c-boron phosphide
functional: PBEsol+D3(BJ)
mh* (harmonic average over directions): 0.277 m0

AlInN₂ (space group #166)
functional: PBEsol
remark: doubtful
mh* (harmonic average over directions): 0.699 m0

zinc-blende ZnS, under 3 GPa
functional: PBEsol+D3
mh* (harmonic average over directions): 0.365 m0
experiment: ZnS (zincblende, F-43m) at ambient pressure: hole mass = 0.59 m_e (300 K)

BrClK₂O₆ (space group #160)
functional: PBEsol
mh* (harmonic average over directions): 2.099 m0
G_VRH: 12.01 GPa
Young's modulus (Voigt–Reuss–Hill average): 29.55 GPa
c11: 43.01 GPa
c12: 13.40 GPa
c13: 11.96 GPa

orthorhombic CaCl2 (space group Pnnm)
functional: PBEsol
mh* (harmonic average over directions): 3.158 m0
G_VRH: 12.24 GPa
Young's modulus (Voigt–Reuss–Hill average): 30.44 GPa
longitudinal sound velocity vl (polycrystalline): 4.010 km s⁻¹
shear sound speed (polycrystalline): 2.336 km s⁻¹

KInSe2 (space group I4/mcm)
functional: LDA
mh* (harmonic average over directions): 0.730 m0
G_VRH: 16.51 GPa
Young's modulus (Voigt–Reuss–Hill average): 41.47 GPa
c11: 49.00 GPa
c12: 15.44 GPa

B1 lithium chloride
functional: PBE
mh* (harmonic average over directions): 1.188 m0

BGaP₂ (space group #115)
functional: LDA (VWN)
remark: doubtful: the gap is so narrow that the bands may be inverted
mh* (harmonic average over directions): 0.238 m0

Br₃ClK₄ (space group #221)
functional: r2SCAN+D3(BJ)
mh* (harmonic average over directions): 1.420 m0

La₂O₂Te (lanthanum oxytelluride) (space group #139), (001) plane strained biaxially by +4.5%
functional: PBE
mh* (harmonic average over directions): 0.553 m0

Au₂S (gold(I) sulfide) (space group #224)
functional: PBE+D4
mh* (harmonic average over directions): 0.434 m0

MgO (magnesium oxide) (space group #225), (111) plane strained biaxially by -1.2%
functional: WC
mh* (harmonic average over directions): 0.851 m0
strain energy: 3.380 meV atom⁻¹
mean in-plane stress (negative in compression): -4.904 GPa

B4 zinc oxide, under 5 GPa
functional: PBE
mh* (harmonic average over directions): 0.493 m0
experiment: ZnO (wurtzite, P63mc) at ambient pressure: hole mass = 0.59 m_e

zinc-blende beryllium sulfide, +1.6% axial strain in the [111] direction
functional: PBEsol
mh* (harmonic average over directions): 0.459 m0
strain energy: 1.957 meV atom⁻¹
uniaxial stress σ (positive in tension): 2.996 GPa

Ga₂InP₃ (space group #156)
functional: r2SCAN
mh* (harmonic average over directions): 0.229 m0

MgO₂Zn (space group #115)
functional: LDA
mh* (harmonic average over directions): 0.856 m0

O3-LCO
functional: WC
mh* (harmonic average over directions): 3.740 m0

GaN₃ScY (space group #156), (0001) plane strained biaxially by -2.25%
functional: rVV10
mh* (harmonic average over directions): 0.569 m0

ScInN2 (space group R3m)
functional: LDA
mh* (harmonic average over directions): 0.919 m0

BeCdSSe (space group #156)
functional: PBE
mh* (harmonic average over directions): 0.472 m0

MgGeO2 (space group R-3m)
functional: PBEsol
mh* (harmonic average over directions): 0.496 m0
G_VRH: 63.19 GPa
Young's modulus (Voigt–Reuss–Hill average): 164.3 GPa
c11: 213.2 GPa
c12: 78.25 GPa

zinc-blende GaP (space group F-43m), at 8 GPa
functional: PBE
mh* (harmonic average over directions): 0.221 m0
experiment: GaP (cubic, F-43m) at ambient pressure: hole mass = 0.6 m_e

MgSSeZn (space group #156), under 3 GPa
functional: revPBE
mh* (harmonic average over directions): 0.505 m0

w-boron nitride
functional: PBEsol
mh* (harmonic average over directions): 0.693 m0
G_VRH: 389.7 GPa
Young's modulus (Voigt–Reuss–Hill average): 875.6 GPa
c11: 952.4 GPa
c12: 140.7 GPa
c13: 62.21 GPa
experiment: BN (cubic, F-43m): shear modulus = 409 GPa; BN (hexagonal, P63/mmc): Young's modulus = 84 GPa (ceramic)

CdZn2SSe2 (space group I-4m2), on the lattice of MgZn2SSe2
functional: PBE+D4
mh* (harmonic average over directions): 0.248 m0

AlN₂Sc (space group #123), -1.5% axial strain in the [110] direction
functional: GLLB-SC
mh* (harmonic average over directions): 0.409 m0

GeNNaO (space group #160)
functional: SCAN
mh* (harmonic average over directions): 1.334 m0

CuAu-ordered AlAs₂Ga
functional: BLYP
mh* (harmonic average over directions): 0.161 m0

rock-salt strontium selenide (space group #225)
functional: revPBE
mh* (harmonic average over directions): 0.455 m0

Li₂ZrN₂ (lithium zirconium nitride) (space group #164), +1.6% biaxial strain in (0001), no Poisson relaxation
functional: r2SCAN
mh* (harmonic average over directions): 0.515 m0
strain energy: 6.732 meV atom⁻¹
mean in-plane stress (negative in compression): 6.944 GPa

nantokite (copper(I) chloride)
functional: GFN1-xTB (tight binding)
mh* (harmonic average over directions): 2.398 m0
experiment: hole mass = 2 m_e (experimental value from a literature table)

half-Heusler GeHfPt
functional: PBEsol
mh* (harmonic average over directions): 0.326 m0
G_VRH: 66.35 GPa
Young's modulus (Voigt–Reuss–Hill average): 175.7 GPa
c11: 229.0 GPa
c12: 135.2 GPa